Within SevenNet-l3i5 (machine-learned potential), zinc-blende ZnSe is found to have a volume of 23.6 Å³ per atom. Measurements on it find a volume of 22.76 Å³/atom (diffraction).

rhombohedral MgZn5O6 in #146 (at p = 6 GPa) was studied in SevenNet-l3i5+D3(BJ) (machine-learned potential), where its volume equals 11.6 Å³ per atom.

CsCl-type FeRh (biaxially strained by -1.5% in the (001) plane) was studied in PBEsol, where its calculated band gap equals 0.00 eV.

Within MACE-MPA-0 (machine-learned potential), hexagonal BiSe in #186 (remark: doubtful: it includes the strain energy of another functional's geometry) is found to have an energy relative to the P-3m1 structure of 297.5 meV/atom.